RbAuSeS2 (space group C2/c, No. 15) | r2SCAN | lattice parameter a: 6.484 Å | b-axis lattice constant: 12.68 Å | unit-cell parameter c: 7.362 Å | density ρ: 4.835 g cm⁻³ | average nearest-neighbor distance ⟨dNN⟩: 2.473 Å | lattice parameter β (conventional cell): 105.1 °
V5S8 (space group C2/m, No. 12), P on the vanadium site (P_V) (site 1 of 3), 5% P doping | r2SCAN | lattice parameter a: 11.37 Å | b-axis lattice constant: 6.870 Å | unit-cell parameter c: 8.054 Å | doped-site bond distance d_avg, averaged over the 6 nearest neighbours: 2.475 Å | relative change in mean atomic volume: 4.162 %
In5GaSb6 (space group Pmm2), Cd substituting for In (site 1 of 3), 1 in 20 | r2SCAN | lattice parameter a: 4.565 Å | b-axis lattice constant: 13.78 Å | unit-cell parameter c: 6.483 Å | doped-site bond distance d_avg, averaged over the 4 nearest neighbours: 2.802 Å | relative change in mean atomic volume: -0.464 %
La2TaNbO8 (space group C2, No. 5) | HSE06 | lattice parameter a: 7.268 Å | b-axis lattice constant: 11.49 Å | unit-cell parameter c: 5.164 Å
B2 PdIn, Mn on the Pd site (MnPd), 1 in every 16 substituted | r2SCAN | lattice parameter a: 3.273 Å | doped-site bond distance d_avg, averaged over the 8 nearest neighbours: 2.876 Å | relative change in mean atomic volume: 0.485 %
m-LaNbO4, Ga on the Nb site (GaNb), 1 in every 4 substituted | r2SCAN | lattice parameter a: 7.801 Å | b-axis lattice constant: 11.57 Å | unit-cell parameter c: 5.503 Å | doped-site bond distance d_avg, averaged over the 4 nearest neighbours: 1.865 Å | relative change in mean atomic volume: 0.042 %
Ba2Nb5O9 (space group P4/mmm, No. 123), In on the Nb site (InNb) (5-fold site), 1 in every 10 substituted | r2SCAN | lattice parameter a: 4.205 Å | unit-cell parameter c: 12.21 Å | doped-site bond distance d_avg, averaged over the 5 nearest neighbours: 2.183 Å | relative change in mean atomic volume: 0.953 %
Pd13Sn2 (space group P-1) | r2SCAN | lattice parameter a: 4.819 Å | b-axis lattice constant: 6.268 Å | unit-cell parameter c: 8.370 Å | density ρ: 11.61 g cm⁻³ | average nearest-neighbor distance ⟨dNN⟩: 2.777 Å | minimum interatomic distance: 2.773 Å
ZrTi2H4 (space group Fd-3m, No. 227), W on the Ti site (WTi), 1 in every 16 substituted | r2SCAN | lattice parameter a: 8.119 Å | doped-site bond distance d_avg, averaged over the 6 nearest neighbours: 1.858 Å | relative change in mean atomic volume: -0.249 %
LaNiGe3 (space group I4mm, No. 107), Al on the Ge site (AlGe) (5-fold site), 1 in every 15 substituted | r2SCAN | lattice parameter a: 4.400 Å | unit-cell parameter c: 9.708 Å | avg. dopant–NN distance: 2.382 Å | relative change in mean atomic volume: 0.005 %
Cd3SSe2 (space group P31m), Te substituting for Se (site 2 of 2), 1 in 12 | r2SCAN | lattice parameter a: 7.445 Å | unit-cell parameter c: 7.009 Å | doped-site bond distance d_avg, averaged over the 4 nearest neighbours: 2.809 Å | relative change in mean atomic volume: 1.115 %
TaCo7 (space group Fm-3m, No. 225), Hf on the Ta site (HfTa), 1 in every 4 substituted | r2SCAN | lattice parameter a: 7.195 Å | doped-site bond distance d_avg, averaged over the 12 nearest neighbours: 2.573 Å | relative change in mean atomic volume: 1.128 %
NbCuSe2 (space group P63mc) | r2SCAN | lattice parameter a: 3.553 Å | unit-cell parameter c: 13.79 Å
Rh2Al3 (space group P-3m1, No. 164) | r2SCAN | lattice parameter a: 4.157 Å | unit-cell parameter c: 5.100 Å | density ρ: 6.239 g cm⁻³ | average nearest-neighbor distance ⟨dNN⟩: 2.499 Å | avg. distance from Rh to its 11 NNs: 2.651 Å
Ga2Al3N4P (space group R3m) | r2SCAN | lattice parameter a: 3.252 Å | unit-cell parameter c: 40.67 Å
InGa3AsSb3 (space group Pm, No. 6), Ge on the Sb site (GeSb) (site 2 of 3), 1 in every 12 substituted | r2SCAN | lattice parameter a: 7.107 Å | b-axis lattice constant: 4.256 Å | unit-cell parameter c: 7.493 Å | doped-site bond distance d_avg, averaged over the 4 nearest neighbours: 2.506 Å | relative change in mean atomic volume: -1.625 %
NbNi7 (space group P-6m2, No. 187) | r2SCAN | lattice parameter a: 5.049 Å | unit-cell parameter c: 4.076 Å
SnGeSe3 (space group P-31m) | r2SCAN+rVV10 | lattice parameter a: 6.667 Å | unit-cell parameter c: 6.764 Å
Sc2CrH6 (space group Fm-3m, No. 225), Mo on the Cr site (MoCr), 1 in every 4 substituted | r2SCAN | lattice parameter a: 6.599 Å | doped-site bond distance d_avg, averaged over the 6 nearest neighbours: 1.797 Å | relative change in mean atomic volume: 2.747 %
Hg2Zn2STe3 (space group Cm), Al substituting for Zn (next to 4 Te), 1 in 8 | r2SCAN | lattice parameter a: 16.20 Å | b-axis lattice constant: 4.396 Å | unit-cell parameter c: 7.569 Å | doped-site bond distance d_avg, averaged over the 4 nearest neighbours: 2.654 Å | relative change in mean atomic volume: 1.394 %
HfGa2-type TiAl2 | r2SCAN | lattice parameter a: 3.950 Å | unit-cell parameter c: 24.16 Å [experiment: a = 3.967, c = 24.297 Å]
YPd4Zn8 (space group C2/m), Al substituting for Zn (12-fold site), 1 in 16 | r2SCAN | lattice parameter a: 10.21 Å | b-axis lattice constant: 8.699 Å | unit-cell parameter c: 5.402 Å | doped-site bond distance d_avg, averaged over the 12 nearest neighbours: 2.806 Å | relative change in mean atomic volume: 0.092 %
Y7RuI12 (space group R-3, No. 148) | r2SCAN | lattice parameter a: 15.60 Å | unit-cell parameter c: 10.91 Å
Ba2SiS4 (space group P21/m), Al substituting for Si, 1 in 4 | r2SCAN | lattice parameter a: 6.761 Å | b-axis lattice constant: 6.600 Å | unit-cell parameter c: 9.019 Å | doped-site bond distance d_avg, averaged over the 4 nearest neighbours: 2.244 Å | relative change in mean atomic volume: -0.371 %